First-principles data

MACE-MPA-0 (machine-learned potential) predicts that GaPO4 in C2221 has a V/N of 15.5 Å³ per atom. Experimentally, GaPO4 (C2221) has a volume of 13.89 Å³/atom (diffraction). DFT (PBEsol) gives KLaC2O6 in Cm a V/N of 13.4 Å³ per atom. DFT (PBEsol) gives GeC3 in P-4m2, tetragonal a V/N of 8.6 Å³ per atom. DFT (PBE) gives rock-salt CsCl in Fm-3m a V/N of 44.1 Å³ per atom. Experimentally, CsCl (Fm-3m) has a volume of 43.24 Å³/atom (diffraction). PET-OMAD-S (machine-learned potential) predicts that Sc2AlInN4 in Pmm2 has a V/N of 10.9 Å³ per atom. DFT (PBE) predicts that Cd5MgTe5Se in Cm, monoclinic has a V/N of 34.8 Å³ per atom. DFT (r2SCAN) gives CdSiCTe in R3m, rhombohedral a V/N of 22.5 Å³ per atom. PBE+D3(BJ) predicts that Ta3ReS4Te4 in Pm has a V/N of 21.6 Å³ per atom. DFT (PBE) gives Ca3Ag3As2P in P-62m a V/N of 21.3 Å³ per atom. DFT (r2SCAN) gives PdNiGe in P4/nmm a V/N of 13.5 Å³ per atom. SevenNet-l3i5 (machine-learned potential) gives CuBaTeF in P4/nmm, tetragonal a V/N of 23.5 Å³ per atom. DFT (PBE) predicts that Zn4CdMgS4Se2 in C222, orthorhombic has a V/N of 22.7 Å³ per atom.